Computed values

C15 ScIr₂ (Fd-3m); vdW-DF3-opt2; volume per atom 16.6 Å³/atom; vs expt.: volume 16.53 Å³/atom (diffraction)
red bronze KMo3O9 (C2/m), on the r2SCAN+U structure; CAM-B3LYP; calculated smallest valence-to-conduction band separation at the same k-point 3.52 eV